First-principles data

* TaNbAl6 in C2/m, (010) surface, 7.7 Å film: DFT-PBE work function φ 4.34 eV
* Sb2STe2 in R3m, sheet, 3 layers: DFT (LDA) (remark: doubtful) work function φ 5.94 eV [observed: Sb2STe2 (R-3m): work function = 5 eV (single crystal, (0001) face, two-photon photoemission)]
* RuP (ruthenium monophosphide), (100) film, ~8 Å thick, outermost P replaced by Sb: DFT (r2SCAN) work function φ 4.44 eV
* ScGa₂Al₃N₆ (scandium gallium aluminum nitride) in #12, (010) slab, 4.5 Å thin film: DFT-PBE work function φ 4.70 eV
* CoPt₂NiSi₂ (cobalt platinum nickel silicide) in #160, (112̄0) slab, 7.7 Å thin film: DFT (LDA) work function φ 5.07 eV
* Sb, (11-20) film, about 9 Å thick, with Sn for the outermost Sb: PW91 work function φ 4.04 eV
* ordered Hf₁.₅Ti₀.₅CN (110) surface in #99, 4.5 Å thin film: DFT-PBE work function φ 2.70 eV
* MoP (molybdenum monophosphide) in #187, (112̄0) slab, 9.6 Å thin film: DFT-PBE work function φ 4.68 eV
* intermetallic Ni₂CuSn (100) surface in #40, 4.2 Å thin film: DFT-PBEsol work function φ 4.69 eV
* B20 PtAl in P213, (001) surface, 7.4 Å film: DFT (LDA) work function φ 4.82 eV
* B27 titanium monosilicide (001) surface, 5.0 Å thin film: DFT-PBEsol work function φ 4.36 eV
* Sn2Ge2TeSe7, sheet: DFT-PBEsol (remark: doubtful) work function φ 5.48 eV
* WC-type niobium(III) nitride (112̄0) surface, 11.8 Å thin film: DFT-PBE work function φ 4.09 eV [observed: NbN (phase not stated): work function = 3.92 eV]
* HfTaSe₂Te₂ in #6, sheet, thickness of 2 layers: DFT (LDA) (remark: doubtful) work function φ 5.11 eV
* YMoSe₃ (yttrium molybdenum selenide) in #156, sheet, thickness of 2 layers: DFT (LDA) (remark: doubtful) work function φ 4.65 eV
* LaNi₂SiGe (110) surface in #107, 6.2 Å thin film: DFT (LDA) work function φ 3.99 eV
* Ru2PAs in Pmn21, (010) surface, 5.6 Å film: DFT-PBEsol work function φ 4.64 eV
* Ta₂NbC₃ (tantalum niobium carbide) in #164, (101̄0) slab, 10.9 Å thin film: DFT-PBEsol work function φ 4.25 eV
* half-Heusler TaFeSb (110) surface, 18.9 Å thin film: WC (remark: doubtful) work function φ 4.05 eV
* Fe (elemental iron) in #225, (001) slab, 8.5 Å thin film: DFT-PBEsol (remark: doubtful) work function φ 5.01 eV [observed: Fe (bcc, Im-3m): work function = 4.68 eV (single crystal, (001) face)]
* 3R-niobium(IV) sulfide, sheet, thickness of 2 layers: r2SCAN+rVV10 work function φ 6.27 eV
* TaZrCN (110) surface in #123, 4.5 Å thin film: DFT-PBEsol work function φ 2.92 eV
* VMoN₂ (vanadium molybdenum nitride) in #164, (101̄0) slab, 4.9 Å thin film: DFT (LDA) work function φ 4.95 eV
* marcasite sodium hyperoxide (010) surface, 13.9 Å thin film: revPBE work function φ 4.64 eV